Calculated properties

formula; symmetry; case; experiment; theory; remark; computed band gap E_g [eV]
orthorhombic GaAl₂P₃; Imm2; (010)-oriented surface, t_film = 11.6 Å; -; PW91; -; 1.31
monoclinic ZrSnSe₄; P2/m; 2D sheet, number of layers: 3; -; DFT (PBE); -; 0.00
rhombohedral CoPd; R-3m; (11-20)-oriented surface, t_film = 7.9 Å; bulk Pd0.5Co0.5 (alloy): band gap = 0 eV (metallic, no gap); DFT (PBEsol); -; 0.00
Si-I; -; (111)-oriented surface, slab thickness 6.3 Å, H-passivated; bulk Si (diamond, Fd-3m): band gap = 1.14 eV; DFT (PBEsol); -; 1.34
tetragonal SrBiS₂F; P4/nmm; 2D sheet, 1-layer-thick film; SrBiS2F (P4/nmm): optical gap = 1.07 eV (at an unstated temperature, by optical absorption, on a powder); HSE06@PBE; -; 1.28
tetragonal HfZrO₄; I4₁/a; (110)-oriented surface, t_film = 3.6 Å; -; HSE03; -; 4.97
Hf₂Zr₂Te₃Se₃S₂; -; 2D sheet; -; HSE06@PBE; -; 0.62
marcasite-type RuAs2; Pnnm; (100) surface, 10.9 Å film; bulk RuAs2 (Pnnm): band gap = 0.69 eV (powder, temperature-dependent resistivity); DFT (PBE); -; 0.00
monoclinic RuCo₅; P2/m; (001)-oriented surface, t_film = 6.2 Å; -; r2SCAN meta-GGA; -; 0.00
rhombohedral Sb₂SeTe₂; R3m; 2D sheet, 1-layer-thick film; bulk Sb2SeTe2 (alloy, R-3m): band gap = 0.38 eV (4.2 K, infrared transmission); HSE06 hybrid DFT; -; 1.14
monoclinic Pb₂Si₄C₅Ge; Pm; -; -; DFT (PBE); -; 0.00
trigonal Hf₂SSe₃; P-3m1; 2D sheet, number of layers: 2; bulk Hf2SSe3 (alloy, P-3m1): band gap = 1.35 eV (300 K, optical absorption edge); PBE+D3(BJ); -; 0.48
wurtzite GaP; -; (11-20)-oriented surface, t_film = 3.8 Å; GaP (P63mc): band gap = 2.19 eV (nanostructure, film, 10 K, photoluminescence excitation); HSE06@PBE; -; 2.73
hcp Cu; -; (0001)-oriented surface, t_film = 6.4 Å; bulk Cu (Fm-3m): band gap = 0 eV (a metal, no gap); rSCAN; -; 0.00
orthorhombic HgZnO₂; Cmmm; (110)-oriented surface, t_film = 6.1 Å; -; DFT (PBE); -; 0.18
orthorhombic ZrO₂; Pca2₁; (100)-oriented surface, t_film = 10.6 Å; bulk ZrO2 (phase not stated): band gap = 5.8 eV; HSE06 hybrid DFT; doubtful: the cells may differ in a second way, such as a distortion that only some of them made, so their differences needn't come from the stated change; 5.26
corundum-type In₂S₃; -; (0001)-oriented surface, t_film = 11.7 Å; bulk In2S3 (β, I41/amd): band gap = 2.0 eV; PBE0@PBE; -; 2.38
tetragonal Hf₃ZrO₈; I-42m; -; -; DFT (PBEsol); -; 4.36
Bi₅SbSe₉; -; 2D sheet; -; HSE06+D3(BJ); -; 1.33
monoclinic WTeSe; C2/m; -; -; HSE06@PBE; -; 1.15
monoclinic Al₂AsSb; Cm; -; -; B3LYP; -; 1.57
rhombohedral Na₂HCl; R-3m; (11-20)-oriented surface, t_film = 3.7 Å; -; DFT (PBEsol); -; 3.50
monoclinic Hf₄Se₃S₅; Cm; -; -; B3LYP; -; 1.65
PbGeSSe; Pmn21; (010) surface, 11.5 Å film; -; DFT (PBEsol); -; 0.60